{"formula": "3C-SiC", "sg": "F-43m", "case": "(110) surface, 15.5 Å film, hydrogen-capped", "xc": "PBE+D3", "ionization energy [eV]": 5.06}
{"formula": "CoAg (11-20) surface", "sg": "P-6m2", "case": "6.7 Å film", "xc": "DFT-PBEsol", "magnetic moment [μB per atom]": 0.84}
{"formula": "zinc-blende gallium monophosphide", "sg": "F-43m", "case": "Ge at the Ga position (GeGa), 1 in 16", "xc": "DFT-PBE", "calculated widest gap near the Fermi level [eV]": 1.040, "calculated gap between filled and empty levels [eV]": 0.000, "measured": "undoped GaP (cubic, F-43m): band gap 2.26 eV (300 K)"}
{"formula": "Nb3SbO10", "sg": "Cm", "xc": "DFT-PBE", "remark": "doubtful", "hole mass (harmonic mean over directions) [m_e]": 1.573}
{"formula": "CsKHCl", "sg": "P4mm", "case": "Br at the Cl position (BrCl), 1 in 8", "xc": "r2SCAN+D3(BJ)", "remark": "doubtful: it includes the strain energy of another functional's geometry", "substitution energy [eV]": 0.31}
{"formula": "wurtzite zinc monoxide (10-10) surface", "case": "14.2 Å film", "xc": "Tersoff (force field)", "surface energy [J/m²]": 0.59}
{"formula": "ordered Ga0.5Al2.5N2As", "sg": "P3m1", "case": "neutral As-site vacancy (VAs) (site 1 of 2), 36-atom cell, from the pure elements", "xc": "DFT-PBE", "formation energy [eV]": -0.46}
{"formula": "ordered Ge1.5Sn0.5SiN4", "sg": "Pm", "xc": "DFT-PBEsol", "electron effective mass [electron masses]": 0.31}
{"formula": "ordered W0.5Mo0.5Te2", "sg": "Cm", "xc": "PBE+D3(BJ)", "calculated smallest direct gap [eV]": 0.962}
{"formula": "Li7SbO6", "sg": "R3", "case": "neutral Li interstitial, 28-atom cell", "xc": "DFT-PBEsol", "remark": "doubtful", "net spin moment of the cell [μB]": 0.439, "largest spin moment on one atom [μB]": 0.112}
{"formula": "ZnAlInSe4", "sg": "I-4", "case": "N at the Se position (NSe), 1 in 20", "xc": "DFT-PBE", "net spin moment of the cell [μB]": 0.996, "largest spin moment on one atom [μB]": 0.416}
{"formula": "TiTaAl4 (010) surface", "sg": "Amm2", "case": "5.9 Å film", "xc": "DFT-PBE", "density of states within about 0.2 eV of the Fermi level [states/eV per atom]": 0.723}
{"formula": "MgCd2SeTe2 (010) surface", "sg": "Cm", "case": "9.0 Å film", "xc": "LAK", "calculated band gap [eV]": 2.36}
{"formula": "ordered Ba0.5Sr0.5Au2O4", "sg": "I-4", "xc": "PBE+D3", "electron effective mass [electron masses]": 2.52}
{"formula": "rhombohedral tetraaluminium tricarbide (11-20) surface", "sg": "R-3m", "case": "6.7 Å film", "xc": "r2SCAN+D3(BJ)", "electron affinity [eV]": 3.19}
{"formula": "PtNiSi2", "sg": "Pmc21", "xc": "DFT-PBE", "volume [Å³ per atom]": 13.8}
{"formula": "ordered Cd0.5Zn0.5O (11-20) surface", "sg": "R3m", "case": "6.9 Å film", "xc": "MACE-MPA-0 (machine-learned potential)", "surface energy [J/m²]": 0.63}
{"formula": "K2PtCl6-type Rb2WCl6", "case": "neutral W-site vacancy (VW), 36-atom cell, from the pure elements", "xc": "DFT-PBEsol", "formation energy [eV]": 2.91}
{"formula": "fcc nickel", "case": "neutral N interstitial defect (N_i), 27-atom cell, from the pure elements", "xc": "DFT-PBE", "formation energy [eV]": 1.04}
{"formula": "HgSO4", "sg": "Pmn21", "case": "(100) surface, 9.8 Å film", "xc": "SevenNet-l3i5 (machine-learned potential)", "surface energy [J/m²]": 0.21}
{"formula": "InTe", "sg": "P63/mmc", "case": "sheet, 3 layers", "xc": "PBEsol+D3", "ionization energy [eV]": 4.71}
{"formula": "CSi2 (110) surface", "sg": "Imma", "case": "11.3 Å film", "xc": "DFT-PBE", "density of states within about 0.2 eV of the Fermi level [states/eV per atom]": 0.224}
{"formula": "NaTl-type LiZn", "sg": "Fd-3m", "xc": "DFT (LDA)", "volume [Å³ per atom]": 13.0, "measured": "volume 15.14 Å³/atom (diffraction)"}
{"formula": "6H-cadmium diiodide", "sg": "P3m1", "case": "atomically thin sheet, 4 layers", "xc": "DFT (LDA)", "electron affinity [eV]": 4.20}